| compound | space group | theory | result | experimental value |
|---|---|---|---|---|
| rock-salt magnesium sulphide | Fm-3m | r2SCAN+U, scaled to measurement | energy of Mn²⁺'s emission from r2SCAN+U 1.86 eV | - |
| Cu₆Sn₅(102) surface | C2/c | r²SCAN | work function 4.46 eV | - |
| Sc₅HfN₅ | C2/m | r2SCAN+rVV10 | bulk modulus 196 GPa | - |
| Cu₄Te₃Se | Pmm2 | r²SCAN | volume 22.6 Å³/atom | - |
| MgZr₃N₄ | I4/mmm | r2SCAN+rVV10 | density 6.33 g/cm³; energy above competing phases 14 meV/atom; cohesive energy 6.74 eV/atom; states at Fermi level 0.22 per eV per atom | - |
| LaRhAs | I4₁md | r²SCAN | formation energy -1.28 eV/atom | - |
| Ba2InSbTe5 | Pnma | r²SCAN | volume 38.3 Å³/atom | volume = 35.34 Å³/atom (153 K, diffraction) |
| TiPt₂Cu(211) surface | P4/mmm | r2SCAN+rVV10 | work function 4.72 eV | - |